DFT results

SevenNet-l3i5 (machine-learned potential) run on Cu2HgSiTe4 [Pmn2_1, #31] finished: bulk modulus = 44 GPa
DFT-PBEsol run on Ga4IrRu3 [R-3m, #166] finished: density of states within about 0.2 eV of the Fermi level = 0.715 states/eV per atom
WC run on Ni4PdPtRu2 [Pmm2, #25] finished: density of states within about 0.2 eV of the Fermi level = 1.721 states/eV per atom
PET-MAD-S 1.6 (machine-learned potential) run on B1 tantalum(IV) carbide finished: formation energy = -0.7 eV per atom [experiment: formation enthalpy = -0.7467 eV/atom (compiled thermochemical value)]
HSE06+D3(BJ) run on C3HClTe3 [P2_1/c, #14], at p = 4 GPa finished: calculated smallest direct gap = 1.351 eV, hole mass (harmonic mean over directions) = 1.234 m_e
PET-OMAD-S (machine-learned potential) run on InIrLiNb [F-43m, #216] finished: lowest optical phonon at the zone centre (negative if imaginary) = 161.2 cm⁻¹
DFT-r2SCAN run on B4NiPd7 [Cm, #8], -2.4% uniaxial deformation along [001] finished: volume = 12 Å³ per atom
DFT-PBEsol run on AgBaCrTe3 [P2_1/m, #11], ferromagnetically ordered finished: elastic Debye temperature = 191.4 K